Computed values

Compound, Symmetry, Case, experiment, Method, Mean atomic volume [Å³ per atom]
MgGeO2, #8, -, -, rev-vdW-DF2, 12.1
CdZn4Se5, I-4m2, -2.4% biaxial strain in the (001) plane, -, LDA, 22.4
SnAgCu2, #225, +2.25% (001) biaxial strain, -, MACE-MPA-0 (machine-learned potential), 16.1
Ir3Ni5Ge2Si6, Pm, +1% biaxial strain in the (001) plane, -, PET-OMat-S (machine-learned potential), 13.7
ordered Ge0.25Si0.75O2, #65, -, -, r²SCAN+D3(BJ)-ATM, 8.1
TaYO4, #115, 4.5 GPa, TaYO4 (P2/c) at ambient pressure: volume = 12.21 Å³/atom (diffraction), GGA-PBEsol, 11.0
Zn3CdS3Se, #156, -, -, PET-OMat-S (machine-learned potential), 22.5
Sc2YLaO6, #225, -, -, GGA-PBEsol, 12.8